Simulation summary

Calculations on monoclinic ScRu3Au in Pc, No. 7 with DFT (r2SCAN) yield a density of 11.54 g/cm³, an energy above competing phases of 61 meV/atom, a cohesive energy of 5.60 eV/atom and a states at Fermi level of 0.65 per eV per atom.
With r²SCAN+U, we obtain for the (112) surface of Fe2O(O2)2 in Imm2 a surface energy of 0.14 J/m².
Calculations on the (0001) surface plane of rhombohedral GeTe in R3m, No. 160 with r²SCAN+rVV10 yield a surface energy of 0.08 J/m².
With r²SCAN+DMFT on the frontier bands at 600 K, we obtain for rhombohedral LiTcO3 in R3c, No. 161 (bands: r2scan, kelvin: 600) an instantaneous local moment along one axis by DMFT on the frontier bands of 1.57 μB.
With derived from a Pourbaix diagram (r²SCAN+U, with tabulated energies of ions and oxides), we obtain for Mn2ThO6 in P-31m a largest driving force per Mn atom to decompose in water at pH 14 from 0.6 to 1.5 V of 0.51 eV.
With r²SCAN+U+rVV10, we obtain for triclinic Cs2NaLuAl2V8Si14O46 in P1, No. 1 a density of 2.64 g/cm³ and an energy above competing phases of 73 meV/atom.
Calculations on rhombohedral Ti4Nb2Mn6Ge in R-3m, No. 166 with DFT (r2SCAN) yield a shear modulus of 86 GPa and a Young's modulus of 203 GPa.
With r²SCAN+U, we obtain for orthorhombic Cu5O4 in Pmmm, No. 47 a volume of 11.2 Å³ per atom.